Simulation summary

Crystal; Space group; Theory; Calculated VBM–CBM gap [eV]; lab value
LiPuBr5; C2/c, No. 15; hybrid DFT (HSE06); 1.90; -
FeNi6Pd; P-6m2, No. 187; hybrid DFT (HSE06); 0.00; -
C18H16N2S4; P21/c, No. 14; hybrid DFT (HSE06); 4.11; -
CaGe2Br6; C2/m; hybrid DFT (HSE06); 3.30; -
CaPb4Se5; I4/mmm, No. 139; hybrid DFT (HSE06); 1.09; -
SrZn(CN2)2; Cmcm, No. 63; GW (G0W0 from r²SCAN); 5.35; -
Cu2ScAlO4; P-3m1, No. 164; hybrid DFT (HSE06); 3.39; -
LaY3Co; Pm-3m; DFT (r2SCAN); 0.00; -
LiGd2OsO6; P21/c, No. 14; hybrid DFT (HSE06); 2.61; -
MgSbSe2Br; C2/m; hybrid DFT (HSE06); 2.24; -
Cd2GeP4; Pnma, No. 62; hybrid DFT (HSE06); 1.26; -
MgGa2S4; I-42m; hybrid DFT (HSE06); 3.22; -
YScCTe; P-3m1, No. 164; hybrid DFT (HSE06); 0.00; -
K2NaMnO4; Fddd, No. 70; hybrid DFT (HSE06); 3.85; -
C10H21Br2N3; P21; hybrid DFT (HSE06); 5.22; -
Sr2WO5; Pnma, No. 62; hybrid DFT (HSE06); 4.36; Sr2WO5 (Pna21): band gap = 4.0 eV (powder, UV-vis diffuse reflectance)